DFT results

Crystal & Space group & System & Method & Remark & Atomic volume [Å3/atom] & measured \\
\hline
Ga3N2Sb & R32 & - & r2SCAN+rVV10 & - & 22.7 & - \\
beta-KrF2 & P42/mnm & - & r2SCAN+D3(BJ) & - & 19.8 & - \\
Mo3Se2Te4 & P3m1 & - & r2SCAN+D3(BJ) & - & 24.4 & - \\
Ba3SiO & Pm-3m & - & SevenNet-0 (machine-learned potential) & - & 32.6 & - \\
NbSn3S2Se6 & P2/m & - & rev-vdW-DF2 & - & 24.8 & - \\
Cd3ZnS3Te & P3m1 & at 2 GPa & SG4 & - & 24.6 & - \\
EuCa2Sn4 & Immm & - & MACE-MPA-0 (machine-learned potential) & - & 30.8 & - \\
wurtzite CdS & P63mc & [1-100] axis strained uniaxially by +1% & PET-OMAD-S (machine-learned potential) & - & 24.8 & unstrained CdS (P63mc): volume = 25.12 Å³/atom (diffraction) \\
TaP2 & P6/mmm & - & SCAN & - & 14.5 & - \\
BaAuRhP2 & I-4m2 & - & PET-OMat-S (machine-learned potential) & - & 21.7 & - \\
La2Ni4CuSi3 & P-4m2 & - & GGA-PBEsol & - & 15.7 & - \\
SrSn3Ti4O12 & Amm2 & under 4 GPa & MACE-MPA-0+D3(BJ) (machine-learned potential) & - & 12.3 & - \\
ordered Zr0.5Ti0.5O2 & I41md & under 6 GPa & rigid-ion Morse (force field) & - & 11.4 & - \\
ScSiSe3 & R-3 & biaxially strained by +4.5% in the (0001) plane & PET-MAD-S 1.6+D3(BJ) (machine-learned potential) & - & 25.7 & - \\
monoclinic AlNbO4 & C2/m & +0.75% uniaxial strain along [010] & PET-MAD-S 1.6+D3(BJ) (machine-learned potential) & - & 11.7 & - \\
MgZnCo4S8 & F-43m & -2% biaxial strain in the (111) plane & GGA-PBEsol & - & 15.4 & - \\
Ba2TlVO6 & R-3 & - & PET-OMAD-S (machine-learned potential) & - & 13.8 & - \\
MnFe5Al4 & P4/mmm & - & GGA-PBEsol & doubtful & 11.3 & - \\
MgBeZn2Te4 & P3m1 & - & GGA-PBEsol & - & 27.7 & - \\
FeCoPd4Ni10 & C2/m & - & r²SCAN & - & 12.0 & - \\
PbSiAs2 & I-42d & - & mBEEF & - & 25.4 & - \\
PdCo2Si4 & R-3m & - & GFN1-xTB (tight binding) & - & 14.3 & - \\
TiVO4 & I-4m2 & - & GGA-PBEsol & - & 11.0 & - \\
C6H2F2N2O & P212121 & - & r2SCAN+D3(BJ) & doubtful & 11.3 & - \\